Experiment gives Au (Fm-3m) a bulk modulus of 166 GPa (approximate). According to r2SCAN meta-GGA, Au (space group Fm-3m) has a K0 of 155 GPa. According to DFT (PBE), hexagonal iron germanide (NM calculation) (remark: doubtful) has a N(E) within ~0.4 eV of EF of 1.569 states/eV per atom. Experimentally, unstrained PbFe0.5Nb0.5O3 (alloy, rhombohedral perovskite, R3) has an ordered moment of 0.8 μB (polycrystal, for Fe, 77 K, neutron diffraction). At the DFT (PBEsol) level, tetragonal NbFePb2O6 (space group P4/mmm) (uniaxial [001] strain of +1.6%, laterally clamped) shows a N(E) within ~0.2 eV of EF of 0.310 states/eV per atom, a spin polarisation near the Fermi level of -43.03 %, a largest local magnetic moment (spin contribution) of 3.245 Bohr magnetons, an energy relative to the unstrained structure of 0.583 meV/atom and an applied uniaxial stress (σ > 0 for tension) of 1.507 GPa. According to HSE06 hybrid DFT, tetragonal ordered ZnSe0.8Te0.2 (space group I-4m2) has a theoretical minimum direct band gap of 2.077 eV. At the PBE+D3 level, A-type Lu2O3 (space group P-3m1) (-1.5% biaxial strain in the (0001) plane) shows a softest optical mode frequency at q = 0 (negative if unstable) of 100.6 1/cm. According to SevenNet-0 (machine-learned potential), monoclinic NbVO4 (space group P21) (+1% strain applied along the [100] axis) has a cell volume per atom of 11.7 Å³/atom. According to EAM (force field), monoclinic AgW3 (space group P2/m) has an arithmetic mean of the Voigt and Reuss shear moduli of 108.2 GPa and an isotropic Young's modulus in the Voigt–Reuss–Hill (VRH) scheme of 283.4 GPa. At the SCAN level, CsCl-type TiCo shows a N(E) within ~0.2 eV of EF of 0.531 states/eV per atom, an average Fermi velocity of 4.508 10⁵ m/s and a largest local magnetic moment (spin contribution) of 1.385 Bohr magnetons. At the TPSS level, Mo3W5N8 (space group C2/m) shows a N(E) within ~0.4 eV of EF of 0.426 states/eV per atom. At the DFT (PBEsol) level, tetragonal LAO (space group I4/mcm) ([110], [001] shear strain component = +1.5%) (remark: doubtful) shows a hole eff. mass (directional harmonic avg.) of 1.456 mₑ. At the PBE+D3(BJ) level, Cd4Hg2SSe5 (space group P3m1) (+0.8% biaxial strain in the (11-20) plane) shows an energy relative to the unstrained structure of 0.539 meV/atom and a half-trace of the in-plane stress tensor (compression negative) of 0.482 GPa. According to PBE+D3(BJ), body-centered cubic lithium metal (initial space group I-43d) has a N(E) within ~0.4 eV of EF of 0.450 states/eV per atom and a ΔE vs. BCC of 0.25 meV/atom. At the HSE06@PBE level, orthorhombic TaYBa2F12 (space group C222) (uniaxial [010] strain of +2%, laterally clamped) shows a theoretical minimum direct band gap of 7.336 eV. At the MACE-MPA-0 (machine-learned potential) level, orthorhombic TaNbCSi (space group Pmm2) shows a softest optical mode frequency at q = 0 (negative if unstable) of 70.35 1/cm. Measurements on unstrained ZrSi (Pnma) find a volume of 17.41 Å³/atom (diffraction). According to PET-MAD-S 1.6 (machine-learned potential), α-ZrSi (space group Pnma) (-1.6% biaxial strain in the (001) plane) has a cell volume per atom of 17.3 Å³/atom. At the r2SCAN+rVV10 level, inverse perovskite SnCa3O (+0.75% strain applied along the [001] axis) shows an energy relative to the unstrained structure of 0.495 meV/atom and an applied uniaxial stress (σ > 0 for tension) of 0.838 GPa.